DFT results

- B₂NP (P6̄m2), at 2 GPa: PBE+D3(BJ) relative volume variation -6.326 %
- Mo₂TiSe₆ (P3̄m1): optB88-vdW calculated electronic band gap 0.00 eV
- GeSi₂C₂Sn (Imm2), +1.5% biaxial strain in the (010) plane, other dimensions held: TPSS density of electronic states g(E) within roughly 0.2 eV on either side of the Fermi level 0.266 states/eV per atom
- 1T-SnSe₂, +1% biaxial strain in the (0001) plane: PET-OMat-S+D3(BJ) (machine-learned potential) lowest zone-center optical phonon frequency (negative if imaginary) 125.6 cm-1
- gamma-P₃N₅, -3.6% biaxial strain in the (001) plane: rSCAN harmonic mean of the directional hole effective masses 0.986 m₀, total energy per atom referenced to zero strain 50.11 meV atom⁻¹, mean in-plane normal stress in the tension-positive convention -25.04 GPa
- Ga₂AlAs₃ (Imm2), +1.6% uniaxial strain along [010]: PBEsol+D3(BJ) calculated electronic band gap 0.99 eV
- HfNbCN (R3m), +3% uniaxial strain along [1-100]: r²SCAN mean lateral strain ε_lat -0.695 %
- TiMo₂Ni₉ (R3m), +1% uniaxial strain along [0001]: PBE calculated electronic band gap 0.00 eV
- Gd₂Au₇AlP₃ (I4̄m2): PBE+U formation energy -0.44 eV/atom
- Sr₂CuCl₄I₂ (I4/mmm), at 4.5 GPa: PBE density of electronic states g(E) within roughly 0.2 eV on either side of the Fermi level 0.281 states/eV per atom
- HfTiV₂O₈ (P2): MACE-MPA-0 (machine-learned potential) (remark: without LO-TO splitting) highest Γ-point phonon frequency 750 cm-1
- calcite-type MnCO₃, +1% biaxial strain in the (10-10) plane: PBEsol net magnetization 0.00 Bohr magnetons per atom
- Pb2HfTiO6 (P4/mmm): PBEsol a-axis lattice constant 4.035 Å, c-axis length 7.985 Å, density 9.410 g cm⁻³, nearest-neighbor distance averaged over all atoms 2.137 Å, d_min(Pb–first shell) 2.772 Å, d_max from Pb to its first coordination shell 2.906 Å
- BaCuIrAs₂ (I4̄m2): r²SCAN average volume per atom 21.5 Å³ per atom
- LaBa₂TaO₆ (C2/m), on the lattice of LaPb2TaO6: HSE06@PBE calculated E_g^dir 5.431 eV
- zinc-blende GeC (F-43m): GFN1-xTB (tight binding) (remark: without LO-TO splitting) highest Γ-point phonon frequency 600 cm-1
- Co₇GeSi (P3m1), at 6 GPa: PBE calculated electronic band gap 0.00 eV
- Sc3AlN4 (C2/m), +4.5% shear strain between [100] and [010]: MACE-MPA-0 (machine-learned potential) (remark: without LO-TO splitting) highest Γ-point phonon frequency 651 cm-1
- Ge₃C (P4̄m2): PBE formation energy 0.53 eV/atom
- perovskite GdScO₃, -1.5% uniaxial strain along [100]: PBE a-axis lattice constant 5.697 Å, length of lattice vector b 8.069 Å, c-axis length 5.541 Å, density 6.525 g cm⁻³, nearest-neighbor distance averaged over all atoms 2.141 Å, d_min(Sc–first shell) 2.094 Å [experimental value: GdScO3 (Pnma): a = 5.745, b = 7.929, c = 5.481 Å (diffraction, on the paper's own axes); unstrained GdScO3 (perovskite, Pnma): density = 6.638 g/cm³ (from unit-cell volume)]
- BPS₄ (I222), +3.6% biaxial strain in the (001) plane, other dimensions held: r²SCAN+D3(BJ) (remark: without LO-TO splitting) highest Γ-point phonon frequency 707 cm-1
- MgCdSiGeO6 (R3), +1.5% biaxial strain in the (0001) plane: PBE perpendicular strain ε_⊥ along the (0001) normal -0.872 %
- L12 ScGa₃ (Pm3̄m): r²SCAN (remark: without LO-TO splitting) highest Γ-point phonon frequency 254 cm-1
- BiVS₄ (P2/m): PBE+D3(BJ) average volume per atom 20.2 Å³ per atom
- Mn₃AgZn₂ (Cmmm): PBE density of electronic states g(E) within roughly 0.2 eV on either side of the Fermi level 0.897 states/eV per atom, electron spin polarization in an energy window around E_F -60.79 %, highest spin magnetic moment among all atomic sites 3.343 Bohr magnetons
- ordered Sn₀.₇₅Si₀.₂₅C (P4̄3m), -1.2% biaxial strain in the (001) plane: PET-OMat-S (machine-learned potential) average volume per atom 14.5 Å³ per atom
- FeB-type TiB, +1.6% biaxial strain in the (001) plane: PET-OMAD-S (machine-learned potential) average volume per atom 10.7 Å³ per atom [experimental value: unstrained TiB (Pnma): volume = 10.67 Å³/atom (diffraction)]
- M'-LuTaO₄ (P2/c): PBE calculated electronic band gap 4.11 eV
- BaSrHf₂O₆ (P4/mmm), -0.8% biaxial strain in the (110) plane: PBEsol electron band mass 0.46 m₀
- sudburyite (PdSb), started as P63/mmc: WC density of electronic states g(E) within roughly 0.2 eV on either side of the Fermi level 0.475 states/eV per atom
- 8H-SiC (P6₃mc), +0.75% biaxial strain in the (0001) plane: GFN1-xTB (tight binding) harmonic mean of the directional hole effective masses 0.890 m₀, total energy per atom referenced to zero strain 1.931 meV atom⁻¹, mean in-plane normal stress in the tension-positive convention 3.607 GPa [experimental value: unstrained SiC (6H, P63mc): hole mass = 1 m_e]
- PtCoSi (F4̄3m): LDA (remark: doubtful: it includes the strain energy of another functional's geometry) formation energy -0.53 eV/atom